DFT results

## Pb3MgS2Se2 (R-3m, rhombohedral)
HSE06 hybrid DFT results
remark: doubtful: it includes the strain energy of another functional's geometry
energy of formation: -0.77 eV/atom

## AlKSe2 (I4/mcm, tetragonal), +2.4% equibiaxial strain in (001), other strain components zero
revTPSS results
median energy of the optical transitions: 6.145 eV
energy relative to the unstrained cell: 4.667 meV/atom
mean in-plane stress, positive in tension: 1.137 GPa

## AgGaKFrCl6 (F-43m, cubic), in the unit cell of FrKScAgCl6
DFT (PBEsol) results
median energy of the optical transitions: 7.750 eV

## rutile tin dioxide (P42/mnm, tetragonal)
DFT (PBEsol) results
remark: without LO-TO splitting
top optical phonon: 733 cm-1
observed: highest zone-centre phonon = 779.2 cm⁻¹ (rutile, powder, Raman)

## cubic FeBaO3 (Pm-3m, cubic), under uniaxial strain of +2.4% in the [001] direction
MACE-MPA-0 (machine-learned potential) results
volume: 13.2 Å³/atom
observed: unstrained FeBaO3 (R3m): volume = 13.08 Å³/atom (293 K, diffraction)

## tungsten disulfide (WS2) (Pa-3, cubic)
r²SCAN+rVV10 results
volume: 17.0 Å³/atom
observed: WS2 (R3m): volume = 17.74 Å³/atom (diffraction)

## PtPdTa6 (Pm-3, cubic)
DFT (PBEsol) results
density of states within about 0.2 eV of the Fermi level: 1.048 states/eV per atom

## SnGe14Si (P3m1)
HSE06 hybrid DFT results
remark: doubtful: it includes the strain energy of another functional's geometry
energy of formation: 0.03 eV/atom

## CoRh2Ge (I4/mmm, tetragonal)
vdW-DF2 results
volume: 14.6 Å³/atom

## Sr2SiS4 (Ama2)
HSE06 hybrid DFT results
computed smallest direct gap: 4.452 eV
observed: Sr2SiS4 (monoclinic P21/m): band gap = 4.35 eV (powder, diffuse reflectance)

## ordered Hg0.25Zn0.75S (Amm2, orthorhombic), Ima2-ordered
HSE06 hybrid DFT results
volume: 21.4 Å³/atom

## MoLi2Te4 (I-42m, tetragonal), pressure: 1 GPa
evGW@r²SCAN results
computed smallest direct gap: 1.699 eV

## Mn6C (P-31m, trigonal)
HSE06 hybrid DFT results
shear modulus (Hill average): 181.9 GPa
Young's modulus (Hill average): 463.1 GPa
elastic constant C11: 573.1 GPa
elastic constant C12: 216.9 GPa
elastic constant C13: 223.6 GPa
elastic constant C33: 588.7 GPa

## MgSnHfN (Cmcm, orthorhombic), in the unit cell of HfSnZnN
HSE06 hybrid DFT results
density of states within about 0.2 eV of the Fermi level: 0.269 states/eV per atom

## C14H8Se2 (P21/c, monoclinic), +1% equibiaxial strain in (100)
TASK results
mean electron mass: 2.48 m_e

## CoRh4Si2 (R-3m, rhombohedral)
AM05 results
remark: doubtful: it includes the strain energy of another functional's geometry
energy of formation: -0.57 eV/atom

## Cu7W6 (R-3m, rhombohedral), under uniaxial strain of +3% in the [1-100] direction
HSE06 hybrid DFT results
computed band gap: 0.00 eV

## SrRhNiBiSb (P4/nmm)
MACE-MPA-0 (machine-learned potential) results
volume: 22.7 Å³/atom

## Al5RhZr (P4/mmm, tetragonal)
r2SCAN meta-GGA results
volume: 16.8 Å³/atom

## Zn7Hf6 (R-3m, rhombohedral)
r2SCAN meta-GGA results
volume: 17.2 Å³/atom

## Ac2SeTeCl2 (P-3m1, trigonal)
r2SCAN meta-GGA results
elastic constant C13: 35.39 GPa
elastic constant C33: 51.01 GPa
elastic constant C44: 21.89 GPa
Poisson's ratio (Hill average): 0.427

## SnAl2ZnN4 (Pm, monoclinic)
SOGGA11 results
volume: 11.8 Å³/atom

## SnZnCu2S2Se2 (Fmm2, orthorhombic)
PET-MAD-S 1.6 (machine-learned potential) results
bulk modulus: 66 GPa

## Pb2SrTe2Se (Immm, orthorhombic)
HSE06 hybrid DFT results
computed smallest direct gap: 1.730 eV

## silver aluminum sulfide (AgAlS2) (P3m1, trigonal), shear strain of +4.5% between the [1-100] and [0001] directions
DFT-LDA results
remark: doubtful
mean electron mass: 0.37 m_e

## O3-ScNaO2
DFT (PBEsol) results
mean electron mass: 1.11 m_e

## Co6NiTi (I4/mmm, tetragonal)
DFT (PBEsol) results
lattice constant a: 4.959 Å
lattice constant c: 7.016 Å
density: 8.858 g/cm³
mean distance to the nearest neighbour: 2.479 Å

## PbCd3S3Se (Amm2, orthorhombic)
DFT (PBEsol) results
energy of formation: -0.50 eV/atom

## InPt3 (I4/mmm, tetragonal)
SOGGA results
volume: 15.9 Å³/atom
observed: InPt3 (Pm-3m): volume = 15.86 Å³/atom (diffraction)

## SrCoCuGa2 (P4/mmm)
DFT-LDA results
density of states within about 0.2 eV of the Fermi level: 0.414 states/eV per atom

## SnInNiPd (P4mm, tetragonal), under uniaxial strain of -1.2% in the [001] direction
SCAN results
density of states within about 0.2 eV of the Fermi level: 0.370 states/eV per atom
mean Fermi velocity: 6.686 10⁵ m/s

## AlRbAsH (P63mc, hexagonal)
HSE06 hybrid DFT results
bulk modulus: 36 GPa